DFT-HSE06 run on AcAg2BS4 [I222], ε_[100] = -3.6%, uniaxial finished: lowest zone-center optical phonon frequency (negative if imaginary) = 30.34 cm-1
r²SCAN+D3(BJ)-ATM run on CaGaAlSe2S2 [P21], -1.6% biaxial strain in the (010) plane finished: volume = 24 Å³/atom
GFN1-xTB (tight binding) run on SiSn [Fmmm], ε_biax = +0.8% in the (010) plane (remark: doubtful: it relaxed to a cell whose proportions differ from the given one's by over 8%) finished: ΔE vs. the undeformed cell = 0.892 meV per atom, average in-plane stress (tensile positive) = 0.553 GPa
DFT-PBEsol run on Sn5GeSi3C3 [Cm], ε_biax = -1% in the (010) plane (remark: without LO-TO splitting) finished: highest phonon wavenumber at q = 0 (without LO–TO splitting) = 589 cm-1
PBEsol+SOC run on Ce6Ga2ON [Fm-3m] finished: highest spin moment of any atom = 0.461 μ_B, maximum magnitude of the site-projected orbital moment = 0.234 μ_B, mixing enthalpy with respect to Pm-3m Ce3GaN and Pm-3m Ce3GaO = -8.648 meV per atom
optB88-vdW run on InBi [P4/nmm], [100], [001] shear strain component = +2.25% (remark: doubtful) finished: density of electronic states g(E) within roughly 0.2 eV on either side of the Fermi level = 0.298 states/eV per atom
DFT-r2SCAN run on HfZr2O6 [Cm] finished: calculated direct band gap = 4.566 eV
r²SCAN+SOC run on Nb2Pd [C2/m] finished: volume = 17 Å³/atom
DFT-PBEsol run on ZnGa2SiAs4 [I-42m], ε_biax = -1% in the (100) plane finished: lowest zone-center optical phonon frequency (negative if imaginary) = 71.30 cm-1
r²SCAN+SOC run on MoCo2Au2 [P-3m1] finished: net magnetic moment μ = 0.7 μB/atom
DFT-PBEsol run on Y2CuAgSn [Pm] finished: volume = 22 Å³/atom
HSE06+D3 run on CaMgBiBr [R-3m], in the unit cell of CaMgBiI finished: nearest-neighbor distance averaged over all atoms = 2.948 angstrom, average of the 3 shortest interatomic distances from the Br site = 3.014 angstrom
DFT-r2SCAN run on ScW5 [Cmmm] finished: lowest zone-center optical phonon frequency (negative if imaginary) = 143.8 cm-1
rMS-RPBEl run on HfGeO4 [Cmmm], ε_biax = +1% in the (001) plane finished: volume = 11 Å³/atom [measured: unstrained HfGeO4 (I41/a): volume = 10.34 Å³/atom (diffraction)]
OFR2 run on Ta4Cr [R-3m] finished: density of electronic states g(E) within roughly 0.2 eV on either side of the Fermi level = 1.123 states/eV per atom
r²SCAN+rVV10 run on Sb4SeTe5 [R-3m] finished: formation energy = -0.2 eV atom⁻¹
PET-MAD-S 1.6 (machine-learned potential) run on Li3LuAs2 [P-3m1] finished: formation energy = -1.1 eV atom⁻¹
r²SCAN+D3(BJ) run on Zn4SSeTe2 [P3m1] finished: formation energy = -0.7 eV atom⁻¹
SevenNet-l3i5 (machine-learned potential) run on HgCd3S2Te2 [P3m1] finished: G_VRH = 12.21 GPa, VRH Young's modulus = 33.26 GPa, c11 = 55.79 GPa, c12 = 34.47 GPa, c13 = 28.14 GPa, c33 = 68.26 GPa
DFT-HSE06 run on In2CCl2 [P-3m1] finished: volume = 21 Å³/atom
DFT-HSE06 run on Be2Hg5Te7 [R3m] finished: CBM effective mass = 0.04 m_0
B3LYP run on K3Cu3As2 [R-3m], in the unit cell of K3Cu3P2 finished: calculated band-gap energy = 2.5 eV
PET-OMat-S (machine-learned potential) run on Ba4SbAs [P4/mmm] (remark: without LO-TO splitting) finished: highest phonon wavenumber at q = 0 (without LO–TO splitting) = 117 cm-1
vdW-DF-cx run on Ta6Te3S [Amm2] (remark: doubtful: it includes the strain energy of another functional's geometry) finished: mixing enthalpy with respect to I4/mmm Ta3Te2 and I4/mmm Ta3S2 = 10.37 meV per atom
DFT-HSE06 run on ferroelectric NaNO2 finished: calculated band-gap energy = 4.5 eV [measured: optical gap = 3.14 eV (293 K)]
DFT-HSE06 run on MgSe2 [R-3m], +2.4% biaxial strain in the (0001) plane finished: calculated band-gap energy = 0.9 eV
TM run on Hf2SiN [P63/mmc] finished: density of electronic states g(E) within roughly 0.2 eV on either side of the Fermi level = 0.325 states/eV per atom
r²SCAN+SOC run on Ti3Ag2Ga [P4/mmm] finished: formation energy = -0.1 eV atom⁻¹
r²SCAN+SOC run on La4Ga2Si3Ge3 [C2] finished: density of electronic states g(E) within roughly 0.4 eV on either side of the Fermi level = 0.389 states/eV per atom, mixing enthalpy with respect to Imm2 La2GaSi3 and Imm2 La2GaGe3 = 1.399 meV per atom
DFT (LDA) run on 6H-CdI2 [P3m1] finished: lowest zone-center optical phonon frequency (negative if imaginary) = 14.50 cm-1
MACE-MPA-0 (machine-learned potential) run on CsRbH2Se2 [Pm] (remark: doubtful: it relaxed to a cell whose proportions differ from the given one's by over 8%; without LO-TO splitting) finished: highest phonon wavenumber at q = 0 (without LO–TO splitting) = 2278 cm-1
AM05+U run on MnTe [Cmc21], +1.2% biaxial strain in the (100) plane finished: highest spin moment of any atom = 4.460 μ_B [measured: unstrained MnTe (NiAs type, P63/mmc): ordered moment = 5 μB (for Mn)]